Simulation summary

formula	symmetry	case	expt.	method	remark	result
(110)-oriented MnIrB2 surface	#38	-	-	r²SCAN	-	work function 4.9 eV
RbZn13	#226	-	-	r²SCAN	-	volume 16 Å³ per atom
(110)-oriented IrAsSe surface	#29	-	-	r²SCAN+rVV10	-	surface energy 1.6 J/m²
KGaSiTe4	#125	-	-	r²SCAN+rVV10, with faces that a learned potential relaxed and DFT didn't	-	formation energy of a 5 nm particle, from slabs that a learned potential relaxed and DFT didn't -0.438 eV per atom
Mo5P6	P-62m	-	-	r²SCAN	-	shear modulus 107 GPa; Young's modulus 268 GPa
terbium sesquibromide	#12	-	-	HSE	4f levels left out	computed least direct gap 1.28 eV
(010)-oriented Li3InSiSe5 surface	#33	against: water	-	r²SCAN+rVV10	from the mean of two faces 0.3 eV apart	semilocal ionisation energy 6.43 eV; semilocal electron affinity 3.90 eV
Ta4Al4Si2C9	#164	-	-	r²SCAN	-	net magnetic moment 0.0 μB per atom
NaMoSeS	P-1	-	-	r²SCAN+rVV10	-	shear modulus 49 GPa; Young's modulus 122 GPa
diruthenium trioxide	#167	-	-	HSE	-	formation energy -0.9 eV per atom
Cs2ZnHfS4	#70	-	-	r²SCAN	-	computed band gap 3.6 eV
LiSrGaN2	#14	-	LiSrGaN2 (C2/m): volume = 13.00 Å³/atom (diffraction)	r²SCAN	-	volume 13 Å³ per atom
orthorhombic dibarium silicate	-	-	-	r²SCAN	-	electronic permittivity by r2SCAN 3.34
Ca9W2O9	#129	-	-	r²SCAN	-	shear modulus 86 GPa; Young's modulus 211 GPa
Ag15CuTa15NbO48	P1	(101) surface	-	r²SCAN	perhaps lowered by a distortion	surface energy 1.1 J/m²
(001)-oriented Fe3Te4 surface	#12	-	-	r²SCAN	-	work function 4.7 eV